NdAlO3 (R-3c) by B3LYP → static dielectric constant 26.2; vs experimental value: static permittivity 22.5
monoclinic Ba1 O9 Te4 (C2/c, #15) by hybrid DFT (HSE06) → static dielectric constant 16.9; vs experimental value: Ba1 O9 Te4 (monoclinic): static permittivity 17.5 (ceramic, microwave frequency)
tetragonal magnesium fluoride by PBE0 → static dielectric constant 5.3; vs experimental value: static permittivity 5.5
orthorhombic praseodymium scandate by DFT (r2SCAN) → static dielectric constant 24.5; vs experimental value: PrScO3 (Pnma): static permittivity 29 (film, along b, microwave microscopy)
monoclinic boron carbide (Cm, #8) by hybrid DFT (HSE06) → static dielectric constant 7.6; vs experimental value: B4C (rhombohedral, R-3m): static permittivity 10
fluorite cadmium fluoride by revPBE+D3 → static dielectric constant 9.4; vs experimental value: static permittivity 8.33 (fluorite, 298 K)
YAP (yttrium orthoaluminate) by DFT-LDA → static dielectric constant 16.2; vs experimental value: static permittivity 16 (298 K)
double perovskite barium magnesium tungstate (Fm$\bar{3}$m, #225) by DFT (r2SCAN) → static dielectric constant 20.7; vs experimental value: static permittivity 19 (complex perovskite, at microwave frequency)
monoclinic Ba3 O13 V4 (C2/c, #15) by r2SCANh → static dielectric constant 9.6; vs experimental value: static permittivity 9.6 (polycrystal, microwave dielectric measurement)
cobalt chromite spinel by PBEsol+U (remark: on the crystal relaxed again in that, with a U of 3.32 eV on Co and 2.8 eV on Cr) → static dielectric constant 11.2
spinel cadmium chromium selenide by BLYP → static dielectric constant 15.9; vs experimental value: static permittivity 10.27 (spinel, 79 K)
antimonselite (antimony triselenide) by DFT (PBEsol) → static dielectric constant 80.3; vs experimental value: static permittivity 110 (approximate, at 10 GHz)
zinc-blende AlAs (F-43m) by r2SCANh → static dielectric constant 9.9; vs experimental value: static permittivity 10 (zincblende, low frequency)
monoclinic barium azide (P2$_1$/m, #11) by PBE0 → static dielectric constant 7.5; vs experimental value: static permittivity 7.7
6H-perovskite Ba$_3$MgSb$_2$O$_9$ by HSEsol → static dielectric constant 17.8; vs experimental value: static permittivity 21.5 (ceramic, at 5.1 GHz)
2H-molybdenum diselenide by revPBE (remark: it relaxed far from the starting structure) → static dielectric constant 8.8; vs experimental value: static permittivity 17.8 (2H, in the basal plane, infrared reflectivity)
orthorhombic calcium gallate (Pna2$_1$, #33) by revPBE → static dielectric constant 12.4; vs experimental value: CaGa2O4 (phase not stated): static permittivity 10.6 (ceramic, microwave frequency, sintered at 1275 C)
zabuyelite (lithium carbonate) by PBE0 → static dielectric constant 5.3; vs experimental value: static permittivity 4.9 (291 K, at 0.2 MHz)
NaV2O5 (Pmmn) by revPBE+D3 → static dielectric constant 11.9; vs experimental value: static permittivity 9.5 (single crystal, along a, 300 K, oscillator fit to infrared reflectivity)
aragonite CaCO3 (Pnma) by r2SCANh → static dielectric constant 8.8; vs experimental value: static permittivity 8.67 (aragonite, at 1 MHz)
CaTa2O6 (Pnma) by HSEsol → static dielectric constant 35.4; vs experimental value: CaTa2O6 (phase not stated): static permittivity 21.2 (ceramic, sintered at 1600 C)
Na3AlF6 (P21/c) by r2SCAN+rVV10 → static dielectric constant 5.8; vs experimental value: static permittivity 6 (bulk value)
orthorhombic lithium magnesium phosphate (Pnma, #62) by revPBE+D3 → static dielectric constant 7.1; vs experimental value: static permittivity 6.4 (ceramic, sintered at 950 °C)
rock-salt MgS (Fm-3m) by hybrid DFT (HSE06) → static dielectric constant 15.1; vs experimental value: static permittivity 11 (rock salt)